Computed values

compound, symmetry, system, measured, functional, remark, result
WMoO6, P4cc, -, -, HSE06@PBE, -, computed widest gap near the Fermi level 2.499 eV; computed gap between filled and empty levels 2.499 eV
Pt2Ga3, -, "(0001)-oriented film, thickness of about 10 Å, with substitution of the outermost Ga by Ge", -, DFT-PBEsol, -, work function 4.54 eV
Ru3Rh4, C2/m, "(100) face, d_slab = 4.5 Å", -, PET-OMAD-S (machine-learned potential), -, surface energy 2.78 J/m2
Zr3CN, R3c, -, -, DFT-PBEsol, -, density of states within about 0.4 eV of the Fermi level 0.606 states/eV per atom
FeB-type HfSi, Pnma, -, volume = 16.97 Å³/atom (diffraction), DFT-r2SCAN, -, volume 16.9 Å³/atom
YSc2InN4, I4/mmm, -, -, DFT-PBEsol, -, shear modulus (Hill average) 122.2 GPa; Young's modulus (Hill average) 301.8 GPa; elastic constant C11 342.1 GPa; elastic constant C12 100.2 GPa; elastic constant C13 120.2 GPa
CdSiAs2, R3m, "(11-20) surface, 4.2 Å film", -, DFT (LDA), doubtful: it includes the strain energy of another functional's geometry, surface energy 0.38 J/m2
alpha-GeS, -, "2D form, 3-layer slab", -, rVV10, doubtful, mean electron mass 1.69 m_e
Ca3Ag3AsP2, P-62m, -, -, PET-MAD-S 1.6 (machine-learned potential), -, energy of formation -0.89 eV/atom
Mg2CdZnO4, R3m, -, -, DFT-PBE, without LO-TO splitting, top optical phonon 572 cm-1
NiAs-type LaI, -, "(11-20) face, d_slab = 8.0 Å", -, DFT-PBEsol, -, work function 2.21 eV
W6C5, C2/m, -, -, DFT-PBEsol, -, lattice constant a 5.268 Å; lattice constant b 9.124 Å; lattice constant c 5.246 Å; density 16.24 g/cm³; mean distance to the nearest neighbour 2.141 Å; β of the conventional cell 109.4 °
rock-salt ZrN, Fm-3m, -, "a = 4.56 Å (NaCl type), density = 7.32 g/cm³ (fcc)", DFT-PBEsol, -, lattice constant a 4.552 Å; density 7.409 g/cm³; mean distance to the nearest neighbour 2.276 Å; shortest distance between two atoms 2.276 Å
Ni3S2, R32, -, "formation enthalpy = -216.3 kJ/mol (heazlewoodite, 298.15 K)", DFT-PBE, -, energy of formation -0.38 eV/atom
HfZrSe3S, -, 2D form, -, DFT-PBE, -, ionization energy 5.59 eV
TaSi2, -, "(0001)-oriented film, thickness ≈ 9 Å", -, DFT (LDA), -, density of states within about 0.2 eV of the Fermi level 0.774 states/eV per atom